Calculated properties

SiGe4C3 (space group I-42m), +4.5% biaxial strain in the (100) plane; HSE06; calculated band gap: 0.84 eV
barium silver tin phosphide Ba2Ag4Sn3P (space group P-4m2), +4.5% shear strain between [110] and [001]; PBEsol; density of states within about 0.2 eV of the Fermi level: 0.448 states/eV per atom; energy relative to the unstrained cell: 3.102 meV/atom; shear stress: 0.979 GPa
Fe-In compound FeIn12 (space group Im-3); SevenNet-l3i5 (machine-learned potential); bulk modulus: 38 GPa
zirconium iron hydride ZrFeH (space group Pmma); r2SCAN; density of states within about 0.2 eV of the Fermi level: 0.420 states/eV per atom; spin polarisation near the Fermi level: 12.37 %; largest spin moment on one atom: 1.627 μB; orbital moment of the most magnetic element: 0.035 μB
C28H10F8Se4 (space group P2_1/c); r²SCAN+D3(BJ)+SOC; calculated smallest direct gap: 1.691 eV
CuMg2As2O8 (space group P-1); PET-OMat-S (machine-learned potential); volume: 12.6 Å³ per atom
La-Mn-Al compound LaMnAl6 (space group P4/mmm), spins alternating (001) planes; PBEsol+SOC (remark: doubtful: it includes the strain energy of another functional's geometry); energy relative to the ferromagnetic start: 15.84 meV per Mn atom
ordered NbW0.5Mo0.5Se4 (space group Pmm2); r²SCAN+D3(BJ); volume: 21.3 Å³ per atom
Sr-Y-Mg-Pt compound SrYMg4Pt2 (space group Amm2), +1% uniaxial strain along [100]; HSE03; calculated band gap: 0.00 eV
Sb2SeS2, 2D form; PBEsol; ionization energy: 5.19 eV
Pt-Ru-Cu-Al compound PtRuCu2Al6 (space group P3m1); PBEsol; formation energy: -0.51 eV per atom
titanium cobalt palladium germanide Ti2CoPd3Ge3 (space group Amm2); r2SCAN; magnetic moment: 0.28 μB per atom
sodium lithium uranium oxide Na2Li4UO6 (space group P-3m1); MACE-MPA-0 (machine-learned potential); lowest optical phonon at the zone centre (negative if imaginary): -183.6 cm⁻¹
In2BNP2 (space group Cm); r²SCAN+rVV10; density of states within about 0.2 eV of the Fermi level: 0.026 states/eV per atom
K2TcF6 (space group P-3m1); r2SCAN (remark: doubtful: the average over energy may be far from the value at the Fermi level itself, and can even change the other way); density of states within about 0.2 eV of the Fermi level: 1.740 states/eV per atom
TaNbV2O6 (space group R3), spins ferromagnetic; rMS-RPBEl; density of states within about 0.2 eV of the Fermi level: 0.232 states/eV per atom; spin polarisation near the Fermi level: -91.57 %; largest spin moment on one atom: 2.234 μB
rubidium tin lead bromide Rb4SnPb3Br12 (space group I4/m); MACE-MPA-0+D3(BJ) (machine-learned potential); volume: 38.4 Å³ per atom
Ag-Cu-Ru compound Ag2CuRu2 (space group I4/mmm); SevenNet-0 (machine-learned potential); shear modulus (Hill average): 9.00 GPa; Young's modulus (Hill average): 26.38 GPa; elastic constant C11: 186.2 GPa; elastic constant C12: 98.67 GPa; elastic constant C13: 105.6 GPa; elastic constant C33: 177.6 GPa
ZnY2GeN4 (space group I-42m); PET-OMat-S (machine-learned potential); lowest optical phonon at the zone centre (negative if imaginary): 132.2 cm⁻¹
AgAlTe2 (space group I-42d), +3% biaxial strain in the (100) plane; HSE06; calculated smallest direct gap: 1.954 eV; hole mass (harmonic mean over directions): 0.304 m_e; energy relative to the unstrained cell: 8.747 meV/atom; mean in-plane stress, positive in tension: 1.498 GPa; vs expt.: unstrained AgAlTe2 (I-42d): band gap 2.35 eV
Pd-Cu compound PdCu4 (space group C2/m); RPA@PBEsol (remark: doubtful: it includes the strain energy of another functional's geometry); formation energy: -0.08 eV per atom
Cu-Co-Al compound Cu2CoAl4 (space group P4/mmm); HSE06; density of states within about 0.2 eV of the Fermi level: 0.289 states/eV per atom; shear modulus (Hill average): 67.60 GPa; Young's modulus (Hill average): 172.4 GPa; elastic constant C11: 246.2 GPa; elastic constant C12: 39.33 GPa; elastic constant C13: 94.25 GPa
ScAl4B3N8 (space group P3m1); rev-vdW-DF2; volume: 8.1 Å³ per atom
Lu-In compound LuIn2 (space group P6/mmm); r2SCAN (remark: without LO-TO splitting); highest zone-center phonon: 163 cm⁻¹
WC (tungsten monocarbide) (space group P4/nmm); r2SCAN; volume: 10.5 Å³ per atom; vs expt.: WC (P-6m2): volume 10.38 Å³/atom (diffraction)
scandium indium yttrium arsenide Sc4InY2As7 (space group R-3m), at 4.5 GPa; r2SCAN; volume: 21.1 Å³ per atom
lithium iron oxide Li2FeO4 (space group Cmcm); PET-OMat-S (machine-learned potential) (remark: not the ground state); shear modulus (Hill average): 22.40 GPa; Young's modulus (Hill average): 58.62 GPa; Poisson's ratio (Hill average): 0.308; longitudinal speed of sound in a polycrystal: 5.272 km/s; transverse speed of sound in a polycrystal: 2.775 km/s; elastic Debye temperature: 416.6 K
CoSb2O6 (cobalt(II) antimonate) (space group P-31m); r2SCAN; bulk modulus: 147 GPa
A15 PtV3 (space group Pm-3n), -1% uniaxial strain along [111]; r2SCAN; lattice constant a: 4.783 Å; density: 10.56 g/cm³; mean distance to the nearest neighbour: 2.460 Å; shortest distance from Pt to its first shell of neighbours: 2.666 Å; longest distance from Pt to its first shell of neighbours: 2.681 Å; mean transverse strain: 0.334 %; vs expt.: unstrained PtV3 (Pm-3n): a = 4.817 Å (X-ray powder diffraction)
CsNaLaRuO6 (space group F-43m); SCAN+rVV10; density of states within about 0.2 eV of the Fermi level: 0.525 states/eV per atom
Mg4ZnSeTe4 (space group Cm), +2.25% biaxial strain in the (001) plane; HSE06; calculated smallest direct gap: 2.760 eV; hole mass (harmonic mean over directions): 0.424 m_e; energy relative to the unstrained cell: 5.377 meV/atom; mean in-plane stress, positive in tension: 1.214 GPa
Co2Se3 (dicobalt triselenide) (space group P2_1/m); r2SCAN; shortest distance from Co to its first shell of neighbours: 2.325 Å; longest distance from Co to its first shell of neighbours: 2.790 Å